Formula	Space group	Case	Functional	Remark	E_vac − E_VBM [eV]	experiment
MoSeTe	P-3m1	2D sheet, 4 layers	HSE06@PBE	-	4.99	-
Bi2InSbS2Te4	-	2D sheet	GGA-PBEsol	doubtful	5.17	-
BiInSe2Te	R3m	2D sheet, 1 layer	optB88-vdW	doubtful	6.00	-
In3GaTe2Se2	C2	(100) surface, 8.2 Å film	HSE06	doubtful: the cells may differ in a second way, such as a distortion that only some of them made, so their differences needn't come from the stated change	5.29	-
beta-Sn3N4	-	(0001) surface, 5.2 Å film	r²SCAN	-	5.82	Sn3N4 (Fd-3m): ionisation energy 5.9 eV (film)
Ge5Si	Imm2	(010) surface, 12.1 Å film, hydrogen-capped	GGA-PBE	-	4.43	-
Pb2SSe	Pmmn	(100) surface, 8.6 Å film	WC	-	4.71	-
LuN	Fm-3m	(001) surface, 9.5 Å film	GGA-PBE	-	3.28	-